Simulation summary

B4P4N4Se3 [Cm] by DFT-r2SCAN -> atomic volume 22.1 Å3/atom
monoclinic Sr3MgGe2O8 [C2/c] by DFT-r2SCAN -> atomic volume 13.5 Å3/atom
Sc6Nb2C5 [R-3m] by r2SCAN+rVV10 -> atomic volume 15.1 Å3/atom
hexagonal LaCd2 [P6/mmm] by DFT-r2SCAN -> atomic volume 26.8 Å3/atom
rhombohedral NaBO2 [R-3c] by DFT-PBEsol -> atomic volume 10.9 Å3/atom [observed: volume 11.08 Å³/atom (diffraction)]
cubic TcAs [P2_13] by DFT-r2SCAN -> atomic volume 15.3 Å3/atom
ScAuAl [Pnma] by DFT-r2SCAN -> atomic volume 18.5 Å3/atom
orthorhombic Sr2Ru2Rh3B4 [Fmmm] by DFT-PBEsol -> atomic volume 14.1 Å3/atom
tetragonal BaMgIn3 [I-4m2] by r2SCAN+rVV10 -> atomic volume 29.0 Å3/atom
cubic Ba2PbSbO6 [Fm-3m] by DFT-r2SCAN -> atomic volume 15.5 Å3/atom
orthorhombic In2Al2Si3O10 [Fdd2] by r2SCAN+rVV10 -> atomic volume 16.0 Å3/atom
triclinic BiHB2O5 [P1] by DFT-r2SCAN -> atomic volume 9.5 Å3/atom